DFT results

MnPt₂Pd₈ (C2/m), AFM stacking of FM (001) layers by PBEsol => total magnetic moment per atom 0.00 μB per atom
ScVTa₂O₈ (P2), under biaxial strain of +1.5% in the (001) plane by PBEsol => average volume per atom 11.4 Å3/atom
SnZn₄Se₅ (I4/mmm), 10 GPa by PBEsol => density of states within about 0.2 eV of the Fermi energy 0.202 states/eV per atom
LuV₄Cu₃O₁₂ (Im-3) by PBEsol (remark: doubtful) => E_f -2.08 eV/atom
Li₃Ge (Fm-3m) by PBEsol => density of states within about 0.2 eV of the Fermi energy 0.326 states/eV per atom, mean Fermi velocity ⟨v_F⟩ 7.668 10⁵ m/s
Mn₂Ga₃ (P-3m1), under biaxial strain of -3.6% in the (0001) plane by PBEsol+DMFT => maximum long-time d-shell magnetic moment in the paramagnetic phase 1.567 Bohr magnetons, maximum short-time (τ = 0) d-shell moment 2.429 Bohr magnetons, quasiparticle mass enhancement factor m*/m_b 3.336
L12 TiPd₃, under biaxial strain of -3% in the (111) plane, other dimensions fixed by MACE-MPA-0 (machine-learned potential) => ΔE vs. the undeformed cell 44.94 meV per atom, ⟨σ_∥⟩ (tension positive) -17.37 GPa
Mo₅CrN₆ (C2/m) by HSE06 => average volume per atom 9.7 Å3/atom
HfV₃Cd₂C₂ (P3m1) by MS1 (remark: doubtful: the average over energy may be far from the value at the Fermi level itself, and can even change the other way) => density of states within about 0.2 eV of the Fermi energy 0.596 states/eV per atom
HfSSe (P63mc) by TASK => m_h* (harmonic average over directions) 0.385 m0
Mg₃Ga₃Si₂SbO₁₄ (P321) by HSE06 => average volume per atom 11.1 Å3/atom
Nb₈Ni₃Au (C2/m) by HISS+SOC => average volume per atom 15.7 Å3/atom
La₃In₄Ge₂ (C2/m) by LDA => E_f -0.62 eV/atom
Hf₂PdSi₂ (C2/m) by HSE06 => E_f -0.97 eV/atom
SrAuBi (P4/nmm) by TM (remark: doubtful: it includes the strain energy of another functional's geometry) => E_f -0.60 eV/atom
RhCo3Ni2 (Amm2) by PBEsol => incompressibility 240 GPa
UCdO₄ (R-3m), under biaxial strain of +4.5% in the (0001) plane, other dimensions fixed by r2SCAN => average distance from each atom to its closest neighbor 2.178 angstrom, shortest U–neighbor distance in the first coordination shell 1.962 angstrom, longest U–neighbour distance in the first coordination sphere 2.380 angstrom
SrAl6 (P4/mmm), on the lattice of SrGa6 by HSE06 => density of states within about 0.2 eV of the Fermi energy 0.249 states/eV per atom
Zr₄NiGa (P4/mcc), 6 GPa by AM05 => average volume per atom 17.9 Å3/atom
ScNbRuIn (P4mm) by r2SCAN => average volume per atom 18.7 Å3/atom
CrVO4-type GaPO₄ by SevenNet-l3i5+D3(BJ) (machine-learned potential) => average volume per atom 10.5 Å3/atom [experiment: GaPO4 (P3121): volume = 12.60 Å³/atom (173 K, diffraction)]
AgInSb (I4mm) by HSE06 => average volume per atom 23.7 Å3/atom
Sr₂CaAl₇ (P-4m2) by r2SCAN => E_f -0.20 eV/atom
Sr4SiGeO8 (Cmmm) by MACE-MPA-0 (machine-learned potential) => E_f -2.76 eV/atom
Sn₅Si₄C (Imm2) by LDA (remark: doubtful: it includes the strain energy of another functional's geometry) => E_f 0.42 eV/atom
TaIr₃Ga₂ (P4/mmm), 5 GPa by vdW-DF-C09 => density of states within about 0.2 eV of the Fermi energy 0.286 states/eV per atom
EuSe2 (P4/nmm) by WC => density of states within about 0.2 eV of the Fermi energy 1.601 states/eV per atom, spin polarization near the Fermi level 88.68 %, largest on-site spin moment 6.481 Bohr magnetons
MoP₂ (Cmc2₁) by SevenNet-l3i5 (machine-learned potential) => Debye characteristic temperature from elastic data 440.4 K
ScCu₂Zn (P4/mmm) by r2SCAN => elastic tensor component C13 97.62 GPa, elastic tensor component C33 147.2 GPa, elastic tensor component C44 61.62 GPa, Poisson's ratio (Voigt–Reuss–Hill average) 0.327, polycrystalline longitudinal elastic wave velocity v_l 4.967 km/s, shear sound speed (polycrystalline) 2.518 km/s
La2VNiO6 (R-3), +1% biaxial strain in the (0001) plane by PBEsol (remark: not the ground state) => average volume per atom 11.6 Å3/atom
Ta₂W₂Cu (I4/mmm) by r2SCAN => E_f 0.06 eV/atom
Cs₂ZnI₄ (P2₁/m) by PBEsol => conduction-band effective mass 0.38 m0